Simulation summary

Q: What does r²SCAN+rVV10 give for the (100) face of intermetallic BaAgAuBi2 in #11 (top layer Bi, then AgBi)?
A: The direction-averaged surface stress (tensile positive) is 1.7 N/m.

Task: estimate the r2SCAN meta-GGA result for the (001) surface of LaSF in P4/nmm (ending in S over La).
Answer: direction-averaged surface stress (tensile positive) 2.6 N/m

Q: What does r²SCAN+rVV10 give for a chemically disordered alloy of Cd0.257Hg0.743Te in #216?
A: The mixing energy is 2.9 meV per atom, the symmetric Margules parameter W is 0.030 eV per shared site, the mass per unit volume is 7.31 g/cm^3 and the relative volume deviation from Vegard's law is 0.0 %.

Q: What does HSE06 hybrid DFT give for the (0001) face of BaNi2(PO4)2 in #148 (top layer half a layer of Ba, then O, from the bulk band edges)?
A: The ionization potential is 5.76 eV.

Q: What does HSE06 hybrid DFT give for a F-on-O substitution next to a Si-on-Ga substitution (FO–SiGa) in IGZO (InGaZnO4) in #10 (long-range-ordered alloy)?
A: The total magnetization for charge state q = +2 is 0 μB.

Task: estimate the r²SCAN with HSE06 band edges result for an Al-on-Mg substitution (AlMg) in magnesium germanium nitride (MgGeN2) in #8 (position 2a, x/a = 0, y/b = 0, z/c = 0).
Answer: charge-state transition level (+/0) referenced to the VBM 2.72 eV and charge-state transition level (+/0) under the CBM 0.04 eV

Q: What does r2SCAN meta-GGA give for a dilute Y solute in stannite Cu2HgSnSe4 in I-42m (remark: it replaces Sn)?
A: The solution energy E_sol at solute saturation is 1.40 eV and the change in volume on solute incorporation is 7.0 Å³ per solute atom.

Task: estimate the HSE06 hybrid DFT result for the (112) face of Si2BP in #122 (top layer BP, then Si, from the bulk band edges).
Answer: electron affinity (EA) 4.56 eV

Task: estimate the r2SCAN meta-GGA result for the (001) face of intermetallic Zr8Pd3Zn in #123 (top layer Zn, then Zr and, on the other side, top layer Zr, then Zr, Pd, Zr, Zr, Pd, Zr, Zr and Pd).
Answer: averaged surface energy E_surf 1.71 J/m² and mean surface stress (f_xx + f_yy)/2 (tension positive) 1.8 N/m

Q: What does r2SCAN meta-GGA give for the (10-10) surface of SmRhIn in P-62m (ending in Sm over Rh)?
A: The surface energy γ is 1.27 J/m².

Task: estimate the r²SCAN+rVV10 result for bismuth telluride (Bi2Te3) in #42.
Answer: depth of the monolayer valence band maximum below the vacuum level 5.56 eV, electron affinity of the monolayer 4.40 eV, layer thickness d (between outermost atomic centres) 7.62 Å, bulk interlayer spacing 10.86 Å and d_min (interlayer, atom to atom) 3.91 Å

Q: What does r²SCAN with HSE06 band edges give for a Zr-on-Y substitution (ZrY) in yttrium silver selenide YAgSe2 in #19?
A: The number of singly occupied orbitals in the +1 charge state is 0.00, the number of singly occupied orbitals in the 0 charge state is 1 and the number of singly occupied orbitals in the -1 charge state is 2.

Q: What does r²SCAN+U+rVV10 give for the (110) face of KMo2O2Cl7 in #15 (top layer O (out of OCl), then Cl (out of OCl) and Mo)?
A: The direction-averaged surface stress (tensile positive) is 0.0 N/m.

Task: estimate the r²SCAN with HSE06 band edges result for a F-on-S substitution (FS) in Ag2Ga2SeS3 in #5 (multiplicity 4, Wyckoff letter c, fractional position 0.25, 0.23, 0.29).
Answer: charge-state transition level (+/-) referenced to the VBM 1.56 eV and charge-state transition level (+/-) under the CBM 0.47 eV

Task: estimate the HSE06 hybrid DFT result for a Si-on-Hf substitution next to a Ti-on-Hf substitution (SiHf–TiHf) in monoclinic hafnia (remark: another spin is within 0.1 eV).
Answer: total magnetization for charge state q = -2 0 μB

Task: estimate the r²SCAN with HSE06 band edges result for a La-on-Sc antisite (LaSc) in lanthanum scandium aluminum oxide La2ScAlO6 in #14 (remark: further charges may be stable).
Answer: number of singly occupied orbitals in the +1 charge state 1 and number of singly occupied orbitals in the 0 charge state 0.00

Task: estimate the HSE06 hybrid DFT result for the (100) face of strontium tellurite (SrTeO3) in #14 (top layer O, then Te, from the bulk band edges).
Answer: electron affinity (EA) 1.19 eV

Task: estimate the r²SCAN+rVV10 result for diselenium pentoxide (Se2O5) in #14.
Answer: volume 15.2 A^3/atom
As measured, it has a volume of 15.85 Å³/atom (diffraction).

Task: estimate the r2SCAN meta-GGA result for the (010) face of yttrium indium oxide Y4In2O in #11 (top layer half a layer of Y, then Y2In2O).
Answer: work function Φ 2.68 eV

Task: estimate the r2SCAN meta-GGA result for the (10-11) surface of Sr6Ga5N in R-3c (ending in Ga over Sr, Sr (out of Sr2Ga) and Sr).
Answer: work function Φ 2.66 eV

Task: estimate the HSE06 hybrid DFT result for a Ga-on-Al substitution next to a Li-on-Al substitution (GaAl–LiAl) in aluminum nitride (AlN) (remark: shallow levels aren't counted).
Answer: highest stable charge state q_max 1 e and most negative stable charge state -2 e

Task: estimate the r2SCAN meta-GGA result for the (211) surface of Ca3N2 in Ia-3 (ending in Ca2N2 over CaN and, on the other side, ending in CaN over 3 Ca).
Answer: averaged surface energy E_surf 1.11 J/m² and mean surface stress (f_xx + f_yy)/2 (tension positive) 0.1 N/m

Task: estimate the r2SCAN meta-GGA result for the (001) face of strontium palladium germanide SrPd2Ge2 in #139 (top layer half a layer of Sr, then Ge).
Answer: surface energy γ 1.00 J/m²

Task: estimate the r2SCAN meta-GGA result for the (110) surface of ThIn3 in Pm-3m (ending in half a plane of In over ThIn).
Answer: direction-averaged surface stress (tensile positive) 0.9 N/m